ZnBeTe₂ [I4̄2d, No. 122]
functional: r2SCAN+rVV10
cell volume per atom: 25.1 Å³/atom

Hf₂MnIr [Fm3̄m, No. 225]
functional: r²SCAN
cell volume per atom: 16.5 Å³/atom

shcherbinaite (V₂O₅)
functional: r²SCAN
cell volume per atom: 12.7 Å³/atom
experiment: volume 12.80 Å³/atom (292 K, diffraction)

Hg₂CdSe₂S [Cmc2₁, No. 36]
functional: r2SCAN+rVV10
cell volume per atom: 27.6 Å³/atom

Ag₄Mn₃O₈ [R32, No. 155]
functional: r²SCAN
cell volume per atom: 11.7 Å³/atom

Ti₃C₂N [Immm, No. 71]
functional: r²SCAN
cell volume per atom: 9.9 Å³/atom

Ba₃Lu₄O₉ [R3, No. 146]
functional: HSE
cell volume per atom: 16.2 Å³/atom
experiment: volume 16.24 Å³/atom (diffraction)

Ca₁₄CuCdO₁₆ [Pmmm, No. 47]
functional: r2SCAN+U
cell volume per atom: 13.5 Å³/atom

InSiTe3 [R-3]
functional: HSE06+D3
cell volume per atom: 28.9 Å³/atom

SrP₈ [P1̄, No. 2]
functional: r²SCAN
cell volume per atom: 21.5 Å³/atom

Sc₃HfN₄ [Pm3̄m, No. 221]
functional: r²SCAN
cell volume per atom: 11.4 Å³/atom

Y₂RhSi₂ [C2/m, No. 12]
functional: r²SCAN
cell volume per atom: 19.6 Å³/atom